Calculated properties

- BaZrCu in P4/nmm: HSE06 formation energy 0.2 eV per atom
- Y3LaSe6 in Fdd2: PBEsol V/N 29 Å3/atom
- Nb3CN2 in P-62m: PET-OMAD-S (machine-learned potential) formation energy -1.0 eV per atom
- AgTiF6 in P-1: PBEsol formation energy -2.5 eV per atom
- Zr2HfSiO8 in I-42m, P = 15 GPa: HSE06 computed VBM–CBM gap 5.9 eV
- Mo3TiS2Se6 in P3m1: r2SCAN+D3(BJ) (remark: without LO-TO splitting) highest-frequency Γ mode without LO–TO splitting 431 1/cm
- HgSn2ZnTe4 in C2/m: PET-OMat-S (machine-learned potential) (remark: without LO-TO splitting) highest-frequency Γ mode without LO–TO splitting 126 1/cm
- Cd3SSeTe in P3m1: LDA V/N 28 Å3/atom
- Sc3CoIn2 in P4/mmm: HSE06 lowest optical phonon frequency at Γ (imaginary shown as negative) 79.82 1/cm
- gamma-nitrogen (N): r2SCAN+D3(BJ) (remark: doubtful: two programs disagree under rev-vdW-DF2) computed VBM–CBM gap 7.1 eV; vs experimental value: N2 (Pa-3): optical gap 8.5 eV (film, 6 K, VUV absorption)
- Ag2Ti in P6/mmm: PBEsol lowest optical phonon frequency at Γ (imaginary shown as negative) 18.16 1/cm
- TiMoSi in P-62m: PBEsol computed VBM–CBM gap 0.0 eV
- ordered Mg0.75Zn0.25GeAs2 in P1: r²SCAN formation energy -0.3 eV per atom
- ordered AlSe0.5S0.5 in P2/m: revTPSS effective mass of electrons 1.12 m0
- Sn2CdPbTe4 in P2/m, -1.6% uniaxial deformation along [001]: r²SCAN length of lattice vector a 7.786 Å, unit cell dimension b 4.512 Å, c-axis lattice parameter 7.663 Å, density 6.986 g cm⁻³, average nearest-neighbour interatomic distance 3.131 Å, shortest Te nearest-neighbour distance 3.092 Å
- BiTl3Se4 in I4/mmm: r²SCAN density 8.333 g cm⁻³, average nearest-neighbour interatomic distance 2.986 Å, length of lattice vector a 6.016 Å, c-axis lattice parameter 12.53 Å, mean bond length between the Se site and its 6 nearest neighbours 3.052 Å